Task: estimate the GFN1-xTB (tight binding) result for Ga3AlAs4 (space group P3m1).
Answer: volume 23.4 Å³ per atom

Q: What does r2SCAN+rVV10 give for MgGeP2O8 (space group C2/m)?
A: The volume is 10.3 Å³ per atom.

Experimentally, PbTiO3 (P4mm) has a volume of 12.62 Å³/atom (298 K, diffraction).
Q: What does SCAN+rVV10 give for PbTiO3 (space group Imma)?
A: The volume is 13.1 Å³ per atom.

Task: estimate the r2SCAN meta-GGA result for Hf2V3Co (space group R-3m) (+2% uniaxial strain along [11-20]).
Answer: volume 15.5 Å³ per atom

Task: estimate the HISS result for Mn3Co4Ge (space group I4/mmm) (+1.6% biaxial strain in the (100) plane) (remark: doubtful).
Answer: volume 14.8 Å³ per atom

Task: estimate the HSE06 hybrid DFT result for InGeS (space group P4/nmm).
Answer: volume 21.1 Å³ per atom

Q: What does HSE06 hybrid DFT give for ScAuPtZn (space group F-43m)?
A: The volume is 16.8 Å³ per atom.

Q: What does r2SCAN meta-GGA give for Al3GaN3As (space group Cm)?
A: The volume is 13.1 Å³ per atom.

Q: What does PET-OMat-S (machine-learned potential) give for FeHfF6 (space group R-3m)?
A: The volume is 17.1 Å³ per atom.

Q: What does GGA-PBEsol give for AlZn3 (space group R-3m) (+3% biaxial strain in the (0001) plane)?
A: The volume is 15.0 Å³ per atom.

Task: estimate the GGA-PBEsol result for NbNiCuAl (space group F-43m).
Answer: volume 13.4 Å³ per atom

Task: estimate the WC result for Cd4HgSeTe4 (space group R3m).
Answer: volume 32.6 Å³ per atom